Computed values

With rVV10, we obtain for monoclinic Ga2As2Se3Te3 (space group P2/m) a density of states within about 0.2 eV of the Fermi energy of 0.356 states/eV per atom, a G_VRH of 16.46 GPa, an isotropic Young's modulus in the Voigt–Reuss–Hill (VRH) scheme of 43.27 GPa, a Poisson's ratio (Voigt–Reuss–Hill average) of 0.314, a speed of sound (longitudinal, polycrystalline) of 3.251 km/s and a polycrystalline transverse sound velocity of 1.692 km/s.
With HSE03, we obtain for monoclinic NbP2 (space group C2/m) (+3% biaxial strain in the (001) plane, other dimensions held) a theoretical Eg of 0.00 eV.
Calculations on rhombohedral Hg4SrAs2 (space group R-3m) with TM yield a density of states within about 0.2 eV of the Fermi energy of 0.315 states/eV per atom.
With HSE06+D3(BJ), we obtain for triclinic C18H10S4 (space group P-1) a theoretical smallest direct gap of 1.724 eV.
With HISS, we obtain for monoclinic Ta5Pt (space group C2/m) a density of states within about 0.2 eV of the Fermi energy of 0.436 states/eV per atom.
With DD-RSH-CAM, we obtain for C22H15Cl2O6P (space group P1) a theoretical smallest direct gap of 6.229 eV.
Calculations on trigonal FeCoIn (space group P3m1) with DFT (LDA) yield a ΔHf of 0.16 eV/atom.
Calculations on TiTa3Si2C6 (space group P3m1) with HSEsol yield a density of states within about 0.4 eV of the Fermi energy of 0.182 states/eV per atom.
With PET-OMat-S (machine-learned potential), we obtain for tetragonal RhNi6Cu (space group P4/mmm) a G_VRH of 86.81 GPa, an isotropic Young's modulus in the Voigt–Reuss–Hill (VRH) scheme of 226.7 GPa, a c11 of 265.7 GPa, a c12 of 154.6 GPa, a c13 of 162.7 GPa and a c33 of 259.2 GPa.
Calculations on SrCu4Ge3 (space group P4/mmm) with SCAN+rVV10 (remark: doubtful: it includes the strain energy of another functional's geometry) yield a ΔHf of -0.24 eV/atom.
Calculations on tetragonal K3Mg2F7 (space group I4/mmm) with DD-RSH-CAM yield an optical absorption threshold at 10 per micron of 13.85 eV, a spectral reflectance at 589 nm of 1.825 %, a n(589 nm) of 1.312, a k at 589 nm of 0.000, a n(193 nm) of 1.334 and a k at 193 nm of 0.000.
With GW (G0W0@HSE06), we obtain for monoclinic SiH4 (space group C2/c) (at 2 GPa) a theoretical Eg of 8.23 eV.
With r2SCAN+D3(BJ), we obtain for monoclinic C3H8ClNO4 (space group P2_1/c) an effective mass of electrons of 1.21 m_0.
Calculations on ScRh (space group P4/mmm) with hybrid DFT (HSE06) yield a cell volume per atom of 16.5 Å³/atom. In the lab, ScRh (Pm-3m) shows a volume of 16.45 Å³/atom (diffraction).
Calculations on tetragonal MoAg4 (space group I4/mmm) with PET-MAD-S 1.6 (machine-learned potential) (remark: without LO-TO splitting) yield a highest Γ-point phonon frequency of 184 cm⁻¹.
With DFT (LDA), we obtain for NiAs-type ScTe (space group P63/mmc) (-1.6% uniaxial strain along [11-20]) a theoretical Eg of 0.00 eV.
Calculations on Y6NiGe2 (space group P-62m) (-2% biaxial strain in the (10-10) plane) with DFT (PBEsol) yield a cell volume per atom of 23.5 Å³/atom.
Calculations on monoclinic CrV3P4 (space group Pm) with TM yield a density of states within about 0.2 eV of the Fermi energy of 0.541 states/eV per atom.
Calculations on Sc3CoPt2 (space group P4/mmm) with OFR2 yield a density of states within about 0.2 eV of the Fermi energy of 0.475 states/eV per atom, a spin polarization ratio near the Fermi energy of 10.87 % and a largest atomic spin magnetic moment of 1.143 μB.
With DFT (LDA), we obtain for wurtzite MgTe (space group P6_3mc) (+1.8% shear strain between [1-100] and [11-20]) a hole conductivity effective mass (directional harmonic mean) of 0.405 m_0.
Calculations on tetragonal MgCo2Sn (space group P4/mmm) with PBEsol+DMFT yield a largest long-lived d-shell local moment in the paramagnetic state of 0.235 μB, a largest instantaneous d-electron local moment of 1.334 μB and a QP mass enhancement of 1.637.
Calculations on InS (space group P63/mmc) (at 2 GPa) with TASK yield a theoretical smallest direct gap of 2.037 eV. In experiments on InS (Pnnm) at ambient pressure, the smallest direct gap is 2.45 eV (single crystal, 290 K, electroreflectance).
With DFT (PBEsol), we obtain for tetragonal Mn3Ir (space group I4/mmm) (-1.2% biaxial strain in the (001) plane) an a-axis lattice constant of 3.529 Å, a unit-cell parameter c of 14.47 Å, a ρ_calc of 13.16 g/cm³, a mean nearest-neighbor separation of 2.496 Å, a shortest bond length from Ir to its first coordination sphere of 2.496 Å and a maximum distance from Ir to its first-shell neighbors of 2.532 Å. As measured, unstrained Mn3Ir (L12 (AuCu3 type), Pm-3m) has a density of 11070 kg/m³.
Calculations on tetragonal SmPt2Zn2 (space group P4/mmm) with DFT (PBEsol) yield a ΔHf of -0.70 eV/atom.